Calculated properties

Q: What does r²SCAN give for orthorhombic Ni₄Zn₃Ge (Fmmm, orthorhombic)?
A: The lattice parameter a is 5.436 Å, the length of lattice vector b is 5.438 Å, the c is 12.72 Å, the mass per unit volume is 8.899 g/cm3, the mean nearest-neighbour distance is 2.476 Å and the average distance between Zn and its 12 nearest neighbours is 2.575 Å.

Task: estimate the r²SCAN result for yttrium incorporated on the hafnium sublattice in tetragonal HfCuGe₂ (P4/nmm, tetragonal) (1 of 8 replaced).
Answer: lattice parameter a 3.794 Å, c 9.128 Å, average distance from the dopant site to its 12 nearest neighbors 2.961 Å and ΔV_atom/V_atom 1.819 %

Q: What does r²SCAN give for phosphorus incorporated on the germanium sublattice in orthorhombic Si₇C₅Ge₂ (Imm2, orthorhombic) (1 of 4 replaced)?
A: The lattice parameter a is 3.172 Å, the length of lattice vector b is 23.82 Å, the c is 4.658 Å, the average distance from the dopant site to its 4 nearest neighbors is 2.227 Å and the ΔV_atom/V_atom is -0.528 %.

Task: estimate the r²SCAN result for tetragonal Ta₁₀Ge₅Si (I422, tetragonal).
Answer: lattice parameter a 6.607 Å and c 12.02 Å

Task: estimate the r²SCAN result for TaNb2W8 (C2/m).
Answer: lattice parameter a 16.34 Å, length of lattice vector b 3.191 Å, c 7.158 Å, mass per unit volume 16.95 g/cm3, mean nearest-neighbour distance 2.750 Å and angle between the a and c axes of the conventional cell 105.2 degrees

Task: estimate the r²SCAN result for nitrogen incorporated on the boron sublattice in orthorhombic Ta₅GaB₂ (Fmmm, orthorhombic) (1 of 8 replaced).
Answer: lattice parameter a 8.891 Å, length of lattice vector b 8.821 Å, c 11.55 Å, avg. dopant–NN distance 2.270 Å and ΔV_atom/V_atom -0.718 %

Task: estimate the r²SCAN result for Sc2IrCrO8 (Cmmm).
Answer: lattice parameter a 6.465 Å, length of lattice vector b 6.659 Å and c 6.170 Å

Task: estimate the r²SCAN result for iron incorporated on the nickel sublattice (site 5 of 5) in orthorhombic CoNi₅ (Amm2, orthorhombic) (1 of 30 replaced).
Answer: lattice parameter a 4.026 Å, length of lattice vector b 2.452 Å, c 12.86 Å, average distance from the dopant site to its 12 nearest neighbors 2.467 Å and ΔV_atom/V_atom 0.324 %

Task: estimate the r²SCAN result for La substituting for Sr in Sr2ZrMnO6 (Fm-3m) (1 in 8) (remark: not the ground state).
Answer: lattice parameter a 7.933 Å, average distance from the dopant site to its 12 nearest neighbors 2.752 Å and ΔV_atom/V_atom 0.747 %

Task: estimate the r²SCAN result for monoclinic CsC₂O₂ (C2/m, monoclinic).
Answer: lattice parameter a 11.11 Å, length of lattice vector b 7.018 Å and c 4.837 Å
In experiments on it, a = 11.177, b = 7.045, c = 4.742 Å (295 K, X-ray powder diffraction, on the paper's own axes).

Task: estimate the HSE result for Fe substituting for Mn in Cs2LiMnO4 (Cmc21) (1 in 4).
Answer: lattice parameter a 5.966 Å, length of lattice vector b 12.29 Å, c 8.223 Å, average distance from the dopant site to its 4 nearest neighbors 1.700 Å and ΔV_atom/V_atom -0.127 %

Task: estimate the HSE result for Hg2Zn3Se3Te2 (Cm).
Answer: lattice parameter a 14.20 Å, length of lattice vector b 4.277 Å, c 10.51 Å, mass per unit volume 6.520 g/cm3, mean nearest-neighbour distance 2.551 Å and angle between the a and c axes of the conventional cell 119.6 degrees